tetragonal ZrTiNi₂Ge₄ (P4mm, #99), pressure: 15 GPa by HISS -> density of states within about 0.2 eV of the Fermi energy 0.341 states/eV per atom
orthorhombic Mg₃Cu₂Zn (Cmmm, #65) by r2SCAN+SOC -> density of states within about 0.2 eV of the Fermi energy 0.271 states/eV per atom
rhombohedral Y₂B (R3̄m, #166) by GGA-PBEsol -> density of states within about 0.2 eV of the Fermi energy 1.764 states/eV per atom, avg. Fermi velocity v_F 1.792 10⁵ m/s
ZrMoSi (Fmmm) by vdW-DF3-opt2 -> density of states within about 0.2 eV of the Fermi energy 0.760 states/eV per atom
tetragonal AlTiPt₆ (P4/mmm, #123), using the MgTiPt₆ cell parameters by GGA-PBEsol -> density of states within about 0.2 eV of the Fermi energy 0.505 states/eV per atom
hexagonal Sc₂N (P6₃mc, #186) by LDA -> density of states within about 0.2 eV of the Fermi energy 0.859 states/eV per atom
tetragonal NbPt₂Al₃ (P4/mmm, #123) by r2SCAN+SOC -> density of states within about 0.2 eV of the Fermi energy 0.410 states/eV per atom
tetragonal TaVTi₄Ga₂ (I4/mmm, #139), (001) in-plane biaxial strain of +2%, no out-of-plane cell relaxation by GGA-PBEsol -> density of states within about 0.2 eV of the Fermi energy 1.266 states/eV per atom, spin polarization P close to the Fermi level -12.62 %, largest local spin magnetic moment μ_spin 1.020 Bohr magnetons, E_strain 10.65 meV per atom, average in-plane stress (tensile positive) 5.327 GPa
hexagonal TiVS₂Te₂ (P6̄m2, #187), using the TiMoS₂Te₂ cell parameters by optB88-vdW -> density of states within about 0.2 eV of the Fermi energy 0.825 states/eV per atom, spin polarization P close to the Fermi level 27.05 %, largest local spin magnetic moment μ_spin 0.820 Bohr magnetons
orthorhombic Ba₃Ca (Pmm2, #25) by HSE -> density of states within about 0.2 eV of the Fermi energy 1.096 states/eV per atom
tetragonal Hf₂GaSb₃ (P4̄m2, #115), pressure: 3 GPa by GGA-PBEsol -> density of states within about 0.2 eV of the Fermi energy 0.355 states/eV per atom
monoclinic SrCa₃Ge₄ (Cm, #8), uniaxially strained by -1% along [100] by GGA-PBEsol -> density of states within about 0.2 eV of the Fermi energy 0.432 states/eV per atom, E_strain 0.614 meV per atom, stress along the uniaxial loading direction (positive for tension) -0.838 GPa
monoclinic CoPt₃ (C2/m, #12), ε_biax = +2.4% in the (001) plane by HSE -> density of states within about 0.2 eV of the Fermi energy 0.459 states/eV per atom, spin polarization P close to the Fermi level -37.72 %, largest local spin magnetic moment μ_spin 2.496 Bohr magnetons, E_strain 16.12 meV per atom, average in-plane stress (tensile positive) 7.066 GPa [observed: unstrained CoPt3 (Pm-3m): ordered moment 1.64 μB (for Co, polarized neutron diffraction)]
tetragonal AuGeP₂ (I4̄2d, #122), using the CuGeP₂ cell parameters by r²SCAN -> density of states within about 0.2 eV of the Fermi energy 0.457 states/eV per atom
hexagonal Ta₃ZrN₄ (P6̄m2, #187), using the Ta₃NbN₄ cell parameters by HSE -> density of states within about 0.2 eV of the Fermi energy 0.192 states/eV per atom
Nb2Ti2CN3 (Pm), on the lattice of Nb2W2CN3 by GGA-PBEsol -> density of states within about 0.2 eV of the Fermi energy 0.642 states/eV per atom, spin polarization P close to the Fermi level 8.89 %, largest local spin magnetic moment μ_spin 0.211 Bohr magnetons
V4TiC4 (I4/m) by revTPSS -> density of states within about 0.2 eV of the Fermi energy 0.569 states/eV per atom
tetragonal V₂CO (P4/mmm, #123) by GGA-PBEsol (remark: not the ground state) -> density of states within about 0.2 eV of the Fermi energy 0.781 states/eV per atom, avg. Fermi velocity v_F 3.531 10⁵ m/s, spin polarization P close to the Fermi level 3.92 %, G_VRH 137.7 GPa, E_VRH 355.3 GPa, elastic constant C11 449.8 GPa
rhombohedral W₄Mo₃ (R3m, #160) by HSE -> density of states within about 0.2 eV of the Fermi energy 0.365 states/eV per atom
tetragonal HfNbIn (I4mm, #107) by HSE -> density of states within about 0.2 eV of the Fermi energy 0.783 states/eV per atom, avg. Fermi velocity v_F 2.731 10⁵ m/s
orthorhombic YNiB₂ (Amm2, #38), uniaxially strained by +1.5% along [100] by SCAN+rVV10 -> density of states within about 0.2 eV of the Fermi energy 0.554 states/eV per atom, avg. Fermi velocity v_F 2.884 10⁵ m/s, E_strain 1.897 meV per atom, stress along the uniaxial loading direction (positive for tension) 2.511 GPa
cubic TaRuNiZn (F4̄3m, #216) by GGA-PBEsol -> density of states within about 0.2 eV of the Fermi energy 0.734 states/eV per atom, avg. Fermi velocity v_F 3.415 10⁵ m/s, elastic constant C11 211.4 GPa, elastic constant C12 235.1 GPa, elastic constant C44 97.83 GPa
trigonal HfTiO (P3m1, #156), using the HfZrO cell parameters by SCAN+rVV10 -> density of states within about 0.2 eV of the Fermi energy 0.319 states/eV per atom, avg. Fermi velocity v_F 4.775 10⁵ m/s
Pd2B (C2/m) by WC -> density of states within about 0.2 eV of the Fermi energy 0.358 states/eV per atom
rhombohedral TiMoS₄ (R3m, #160), uniaxially strained by -2.4% along [11̄00] by r2SCAN+D3(BJ) -> density of states within about 0.2 eV of the Fermi energy 0.226 states/eV per atom, E_strain 5.813 meV per atom, stress along the uniaxial loading direction (positive for tension) -4.303 GPa
hexagonal TiS (P6̄m2, #187) by MS-PBEl -> density of states within about 0.2 eV of the Fermi energy 0.157 states/eV per atom, avg. Fermi velocity v_F 2.452 10⁵ m/s
tetragonal Co₄Si (I4/m, #87) by r²SCAN -> density of states within about 0.2 eV of the Fermi energy 0.720 states/eV per atom, spin polarization P close to the Fermi level -52.67 %, largest local spin magnetic moment μ_spin 1.673 Bohr magnetons
rhombohedral ZnSiAs₂ (R3m, #160) by MGGAC -> density of states within about 0.2 eV of the Fermi energy 0.038 states/eV per atom
tetragonal CuRh₂Pt (I4̄m2, #119) by HSE -> density of states within about 0.2 eV of the Fermi energy 0.529 states/eV per atom, avg. Fermi velocity v_F 4.711 10⁵ m/s
1T-TiSe2 (P-3m1), +2.4% uniaxial strain along [11-20] by vdW-DF3-opt2 -> density of states within about 0.2 eV of the Fermi energy 0.310 states/eV per atom, avg. Fermi velocity v_F 3.393 10⁵ m/s, E_strain 4.022 meV per atom, stress along the uniaxial loading direction (positive for tension) 2.507 GPa
ScNi4Zn (F-43m) by HISS -> density of states within about 0.2 eV of the Fermi energy 0.366 states/eV per atom
PbGeSi (C2/m) by r²SCAN -> density of states within about 0.2 eV of the Fermi energy 0.090 states/eV per atom